Calculated properties

MgBi2Se4, 2D sheet | GGA-PBE | conduction band minimum below the vacuum level: 3.87 eV
TiSi2 (Fm-3m) | r²SCAN | net magnetization: 0.24 μ_B/atom
half-Heusler DyPtBi, +3.6% biaxial strain parallel to (001) | MACE-MPA-0 (machine-learned potential) | V/N: 26.4 Å^3/atom
tetragonal HfO2, uniaxially strained by -1.6% along [100] | r²SCAN | V/N: 11.0 Å^3/atom [experiment: unstrained HfO2 (P21/c): volume 11.53 Å³/atom (diffraction)]